DFT results

With LDA, we obtain for hexagonal ZrRuP a density of states within about 0.4 eV of the Fermi level of 0.515 states/eV per atom.
Calculations on LaYTa2O8 [C2] with PBE yield a calculated band gap of 4.03 eV.
In the lab, HfN (Fm-3m) shows a volume of 11.53 Å³/atom (diffraction). With PBE, we obtain for delta-HfN a volume of 11.8 Å³ per atom.
With SevenNet-l3i5 (machine-learned potential), we obtain for zircon-type BNbO4 a formation energy of -2.49 eV per atom.
Calculations on N_O (4-fold site) in MgCdSn2O6 [R3] (16.7% N-doped) with r2SCAN yield a net spin moment of the cell of 1 μB and a largest spin moment on one atom of 0.573 μB.
Calculations on As_Si in ordered TiSi0.5Ge0.5 [C2/m] (20% As-doped) with PBEsol yield a lattice constant a of 8.545 Å, a lattice constant b of 3.630 Å, a lattice constant c of 4.512 Å, a mean distance from the doped site to its 12 nearest neighbours of 2.833 Å and a change in volume per atom of 1.520 %.
Calculations on CoAg [R-3m] with PBEsol yield a density of states within about 0.2 eV of the Fermi level of 1.091 states/eV per atom, a mean Fermi velocity of 3.280 10⁵ m/s, a spin polarisation near the Fermi level of -73.65 % and a largest spin moment on one atom of 1.753 μB.
Calculations on In2AlAsSb2 [P3m1] with LDA (remark: doubtful) yield a density of states within about 0.4 eV of the Fermi level of 0.058 states/eV per atom.
Calculations on the (100) surface of TiTa2W3 [P2/m] (5.6 Å film) with PBE yield a density of states within about 0.2 eV of the Fermi level of 1.248 states/eV per atom.
In the lab, Co2P (Pnma) shows a formation enthalpy of -188 kJ/mol (298 K). Calculations on orthorhombic Co2P with PET-OMat-S (machine-learned potential) yield a formation energy of -0.53 eV per atom.
Calculations on YScN2(010) [C2/m] (film 5.0 angstroms in thickness) with PBEsol yield a calculated band gap of 0.23 eV.
Calculations on YZnPO(11-20) [R-3m] (film 7.7 angstroms in thickness) with PBEsol yield a surface energy of 1.06 J/m².
With PBEsol, we obtain for As_W^0 (6-fold site) in W2As3 [C2/m] (30 atoms per supercell) a density of states within about 0.4 eV of the Fermi level of 0.400 states/eV per atom.
Calculations on ZrV3 [Fm-3m] with PBEsol (remark: doubtful: it includes the strain energy of another functional's geometry) yield a formation energy of 0.20 eV per atom.
With MACE-MPA-0+D3(BJ) (machine-learned potential), we obtain for P substituting for Se (next to 2 Mo and 1 W) in WMoSe4 [Pmma] (1 in 16) a substitution energy of 1.15 eV.
With PBEsol, we obtain for Cd2HgZnS4 [P3m1] a lattice constant a of 4.039 Å and a lattice constant c of 13.32 Å.
With rev-vdW-DF2, we obtain for Cr_Pt in sudovikovite (PtSe2) (1-in-9 doping, with +1.5% equibiaxial strain parallel to (0001)) a density of states within about 0.4 eV of the Fermi level of 0.258 states/eV per atom, a spin polarisation near the Fermi level of 4.73 %, a net spin moment of the cell of 2.891 μB and a largest spin moment on one atom of 2.768 μB.
Calculations on P substituting for Se in HfSn2S5Se [P3m1] (1 in 4) with PBE (remark: doubtful: it includes the strain energy of another functional's geometry) yield a substitution energy of 1.70 eV.
With PBE, we obtain for the (11-20) surface of CoFe [R-3m] (7.6 Å film) a density of states within about 0.2 eV of the Fermi level of 1.232 states/eV per atom, a spin polarisation near the Fermi level of -66.32 % and a largest spin moment on one atom of 2.916 μB.
With PBE+rVV10L, we obtain for NbW2MoS8 [P3m1] (remark: doubtful) a density of states within about 0.4 eV of the Fermi level of 0.187 states/eV per atom.
As measured, bulk Al2O3 (R-3c) has a band gap of 9.0 eV. With PBEsol, we obtain for Al2O3(11-20) [R-3] (film 7.2 angstroms in thickness) a calculated smallest direct gap of 3.600 eV.
With r2SCAN, we obtain for Vac_O^0 (site 2 of 2) in BaPbNb2O6 [P4/mmm] (30 atoms per supercell) a density of states within about 0.4 eV of the Fermi level of 0.300 states/eV per atom.
With PBE+D3(BJ)+U, we obtain for Eu3Zn6As4P2 [C2/m] a largest spin moment on one atom of 6.715 μB.
With MACE-MPA-0 (machine-learned potential), we obtain for the (11-20) surface of CdMgSSe [P3m1] (8.3 Å film) a surface energy of 0.35 J/m².
With MACE-MPA-0 (machine-learned potential), we obtain for a neutral O interstitial in ZnIn2Se4 [I-4] (under -1% of biaxial strain in the (001) plane, 35-atom cell, from the pure elements) a formation energy of -0.36 eV.
Calculations on TiSiO4(100) [Cmmm] (film 9.4 angstroms in thickness) with HSEsol yield an ionization energy of 8.69 eV.
With r2SCAN, we obtain for Ta3Al5 [P4/mmm] a density of states within about 0.4 eV of the Fermi level of 0.404 states/eV per atom.
Calculations on Vac_Al^0 (site 4 of 4) in GaAl2N3 [Cm] (36-atom cell, chemical potentials of the pure elements) with SevenNet-l3i5 (machine-learned potential) yield a formation energy of 9.55 eV.
With PBEsol, we obtain for Ag_Mo in NbWMo [P3m1] (11.1% Ag-doped) a density of states within about 0.4 eV of the Fermi level of 0.632 states/eV per atom.
Calculations on B2NP(11-20) [P3m1] (film 7.2 angstroms in thickness) with PBE yield an ionization energy of 4.89 eV.
With PBEsol, we obtain for beta-Ga2O3(100) (film 6.1 angstroms in thickness) an ionization energy of 7.11 eV.
Calculations on MgZn2SiO5 [P4/nmm] with SevenNet-l3i5 (machine-learned potential) yield a bulk modulus of 151 GPa.